DFT results

r2SCAN run on FeMoV2 (space group P4/mmm, #123), neutral vanadium vacancy (Vac_V), 32-atom supercell, referenced to the pure elements finished: defect formation enthalpy ΔHf = 3.50 eV
HSE06 run on HfS2Sn (space group R-3m, #166), neutral Hf vacancy (V_Hf), simulation box of 36 atoms finished: mean density of states in a window of roughly ±0.4 eV centred on EF = 0.292 states/eV per atom
optB88-vdW run on ceria (CeO2), (111) surface plane, film thickness 9.3 Å finished: VBM depth below vacuum = 6.44 eV; vs experiment: CeO2 (Fm-3m): ionisation energy = 7.7 eV (film, (111) face, photoelectron spectroscopy)
PET-MAD-S 1.6 (machine-learned potential) run on HfPt2Si2 (space group I4/mmm) finished: cell volume per atom = 15.9 Å³/atom
PBEsol run on TlMnVBr6 (space group P312), neutral Br vacancy, 27-atom cell finished: mean density of states in a window of roughly ±0.4 eV centred on EF = 0.448 states/eV per atom, spin polarization ratio near the Fermi energy = 99.99 %, total spin magnetic moment of the cell = 22 μB, maximum site-projected spin moment = 4.414 μB
LDA run on ordered HgS0.125Te0.875 (space group Fmm2, #42), Ag atom occupying a Hg lattice site (Ag_Hg) (site 2 of 4), 1-in-16 replacement (remark: doubtful: it includes the strain energy of another functional's geometry) finished: substitutional energy = 0.50 eV
HISS+SOC run on Ag2CuS8Ti3 (space group R-3m, #166) finished: mean density of states in a window of roughly ±0.4 eV centred on EF = 0.243 states/eV per atom, enthalpy of mixing ΔH_mix from the R-3m end members Ti3Cu3S8 and Ti3Ag3S8 = 14.43 meV/atom
WC run on Cu2SnTe3 (space group Imm2, #44) finished: cell volume per atom = 28.8 Å³/atom
PBEsol run on neodymium scandate (space group Pnma, #62) finished: heat of formation = -3.53 eV atom⁻¹
LDA run on chromium sulfide chloride (space group P3m1, #156), freestanding sheet, 2L finished: net magnetic moment μ = 1.00 μB per atom
r2SCAN run on Ag4CuZn5 (space group P4/mmm) finished: cell volume per atom = 14.9 Å³/atom
mBEEF run on Al2Si2Yb (space group P-3m1, #164) finished: mean density of states in a window of roughly ±0.4 eV centred on EF = 0.110 states/eV per atom
HISS run on Co2Si-type Pd2Sn, W atom occupying a Sn lattice site (W_Sn), 1-in-8 replacement finished: mean density of states in a window of roughly ±0.4 eV centred on EF = 0.343 states/eV per atom
r²SCAN+SOC run on MoTa3 (space group Pmma, #51), (100) surface plane, film thickness 6.9 Å finished: mean density of states in a window of roughly ±0.2 eV centred on EF = 1.137 states/eV per atom
PBEsol run on Pt3AuZn2 (space group P4/mmm) finished: cell volume per atom = 14.6 Å³/atom
HSE06 run on HKSn (space group Ama2, #40), (100) surface plane, film thickness 7.0 Å finished: theoretical minimum vertical band gap = 1.836 eV
PBEsol run on CaCu3SiGe3O12 (space group R-3) finished: heat of formation = -1.65 eV atom⁻¹
r2SCAN run on Ge2Ru3V2 (space group R3m, #160), (11-20) surface plane, film thickness 8.3 Å finished: mean density of states in a window of roughly ±0.2 eV centred on EF = 0.553 states/eV per atom
PBEsol run on CGe9 (space group R3m, #160), (11-20) surface plane, film thickness 5.8 Å finished: E_surf = 0.72 J m⁻²
r2SCAN run on AuIn3Zr4 (space group P4/mmm, #123), (110) surface plane, film thickness 11.0 Å finished: mean nearest-neighbour distance = 3.032 Å, distance between the top and bottom atomic planes of the slab = 9.096 Å, closest atom–atom distance = 2.874 Å
HSE06 run on AgAs2AuBa2 (space group P-6m2, #187), (11-20) surface plane, film thickness 4.5 Å finished: VBM depth below vacuum = 3.53 eV
HSE06 run on Bi3In3SeTe5 (space group Cm, #8) finished: heat of formation = -0.26 eV atom⁻¹
PET-OMat-S (machine-learned potential) run on Cd3SSeTe (space group Imm2, #44) finished: cell volume per atom = 30.6 Å³/atom
LDA run on ZrCo4Ge6 (space group I-42m), (001) surface, 8.5 Å film (remark: doubtful: it includes the strain energy of another functional's geometry) finished: E_surf = 1.62 J m⁻²
vdW-DF run on BiCuSr (space group P6_3/mmc, #194), Pd atom occupying a Cu lattice site (Pd_Cu), 1-in-8 replacement (remark: doubtful: it includes the strain energy of another functional's geometry) finished: substitutional energy = -0.68 eV
HISS run on alpha-titanium (space group P6_3/mmc, #194), (10-11) surface plane, film thickness 11.0 Å (remark: doubtful: it includes the strain energy of another functional's geometry) finished: E_surf = 2.29 J m⁻²; vs experiment: Ti (P63/mmc): mean surface energy = 1.7 J/m²
HSE06 run on Ge2NaPd3 (space group Imma, #74), Co atom occupying a Pd lattice site (Co_Pd) (site 2 of 2), 1-in-18 replacement finished: substitutional energy = 2.04 eV
r2SCAN run on BiO16Sb3V4 (space group P2, #3) (remark: doubtful: the cell and its end members may not have kept one structure) finished: enthalpy of mixing ΔH_mix from the Pbcn end members BiVO4 and SbVO4 = 2.077 meV/atom
r2SCAN run on In2LaPd4 (space group I4/mmm, #139) finished: cell volume per atom = 19.3 Å³/atom
PBEsol run on Ge3Nb8Si3Ti2 (space group P1, #1), neutral H at an interstitial site (H_i), simulation box of 32 atoms finished: mean density of states in a window of roughly ±0.4 eV centred on EF = 0.627 states/eV per atom
HSE06 run on Ag3Al4Sr2Zn (space group C222, #21), Li atom occupying an Ag lattice site (Li_Ag) (4-fold site), 1-in-9 replacement finished: substitutional energy = 0.32 eV
r2SCAN run on CuPdSn4 (space group Fmmm, #69) finished: mean density of states in a window of roughly ±0.4 eV centred on EF = 0.384 states/eV per atom